Relaxed structures from a DFT study of Ge (Fd-3m) with S on 0.781% of the Ge sites (3.4×10²⁰ cm⁻³); periodic array of neutral dopants, at the undoped r2SCAN lattice

They can include metastable forms, forms that only their symmetry keeps from distorting, and reference structures, such as a clean host or a free molecule. Many lattices were held, and may come from another functional.

A doped cell (127 Ge and 1 S atoms), relaxed in r2SCAN on the undoped crystal's lattice:
128
Lattice="0 11.353 11.353 11.353 0 11.353 11.353 11.353 0" pbc="T T T"
Ge 0.716 0.727 0.716
Ge 3.552 3.552 0.714
Ge 6.382 6.382 0.714
Ge 9.207 9.218 0.716
Ge 3.548 0.71 3.548
Ge 6.382 3.552 3.544
Ge 3.548 6.386 3.548
Ge 9.224 6.386 3.548
Ge 12.061 9.226 3.549
Ge 0.714 3.552 3.552
Ge 6.382 9.22 3.552
Ge 9.224 12.063 3.555
Ge 4.966 4.968 4.966
Ge 7.807 7.805 4.967
Ge 10.644 10.643 4.97
Ge 13.482 13.48 4.967
Ge 6.38 0.727 6.38
Ge 3.544 3.552 6.382
Ge 9.207 3.554 6.38
Ge 0.714 6.382 6.382
Ge 6.382 6.39 6.382
Ge 12.061 6.387 6.388
Ge 3.552 9.22 6.382
Ge 9.222 9.225 6.387
Ge 14.9 9.226 6.388
Ge 6.387 12.061 6.387
Ge 12.062 12.064 6.387
Ge 9.226 14.9 6.387
Ge 7.804 4.979 7.804
Ge 4.967 7.805 7.807
Ge 10.644 7.809 7.804
Ge 7.806 10.644 7.806
Ge 13.478 10.643 7.804
Ge 10.643 13.481 7.806
Ge 16.308 13.482 7.804
Ge 13.482 16.32 7.807
S 9.224 0.71 9.224
Ge 6.38 3.554 9.207
Ge 12.069 3.554 9.241
Ge 3.548 6.386 9.224
Ge 9.224 6.393 9.224
Ge 14.901 6.386 9.224
Ge 0.716 9.218 9.207
Ge 6.387 9.225 9.222
Ge 12.062 9.225 9.226
Ge 17.733 9.218 9.241
Ge 3.555 12.063 9.224
Ge 9.224 12.063 9.224
Ge 14.894 12.063 9.224
Ge 6.387 14.9 9.226
Ge 12.062 14.9 9.222
Ge 9.224 17.732 9.224
Ge 10.644 4.979 10.644
Ge 7.804 7.809 10.644
Ge 13.482 7.805 10.642
Ge 4.97 10.643 10.644
Ge 10.643 10.644 10.643
Ge 16.308 10.643 10.644
Ge 7.806 13.481 10.643
Ge 13.478 13.482 10.644
Ge 10.644 16.316 10.644
Ge 16.321 16.319 10.649
Ge 13.481 19.159 10.649
Ge 19.113 13.527 10.689
Ge 9.241 3.554 12.069
Ge 6.388 6.387 12.061
Ge 12.067 6.39 12.067
Ge 3.549 9.226 12.061
Ge 9.226 9.225 12.062
Ge 14.897 9.22 12.067
Ge 17.733 12.046 12.069
Ge 6.387 12.064 12.062
Ge 12.062 12.061 12.062
Ge 9.222 14.9 12.062
Ge 14.9 14.899 12.061
Ge 12.061 17.738 12.061
Ge 13.482 4.968 13.482
Ge 10.642 7.805 13.482
Ge 16.319 7.805 13.482
Ge 7.804 10.643 13.478
Ge 13.482 10.645 13.482
Ge 19.157 10.643 13.493
Ge 4.967 13.48 13.482
Ge 10.644 13.482 13.478
Ge 16.321 13.487 13.481
Ge 21.997 13.482 13.493
Ge 7.807 16.32 13.482
Ge 13.482 16.32 13.482
Ge 19.152 16.319 13.481
Ge 10.649 19.159 13.481
Ge 16.319 19.158 13.482
Ge 13.481 21.991 13.481
Ge 9.224 6.386 14.901
Ge 6.388 9.226 14.9
Ge 12.067 9.22 14.897
Ge 9.224 12.063 14.894
Ge 14.901 12.062 14.901
Ge 12.061 14.899 14.9
Ge 17.74 14.899 14.902
Ge 14.901 17.739 14.901
Ge 13.482 7.805 16.319
Ge 10.644 10.643 16.308
Ge 16.32 10.645 16.32
Ge 7.804 13.482 16.308
Ge 13.481 13.487 16.321
Ge 19.157 13.482 16.323
Ge 10.649 16.319 16.321
Ge 16.319 16.32 16.319
Ge 21.995 16.32 16.32
Ge 13.482 19.158 16.319
Ge 19.152 19.159 16.321
Ge 16.321 21.991 16.321
Ge 9.241 9.218 17.733
Ge 12.069 12.046 17.733
Ge 14.902 14.899 17.74
Ge 17.74 17.738 17.74
Ge 10.689 13.527 19.113
Ge 19.113 21.951 19.113
Ge 13.493 10.643 19.157
Ge 16.323 13.482 19.157
Ge 13.481 16.319 19.152
Ge 19.157 16.316 19.157
Ge 21.997 19.147 19.157
Ge 16.321 19.159 19.152
Ge 13.493 13.482 21.997
Ge 16.32 16.32 21.995
Ge 19.157 19.147 21.997
Ge 22.042 21.951 22.042
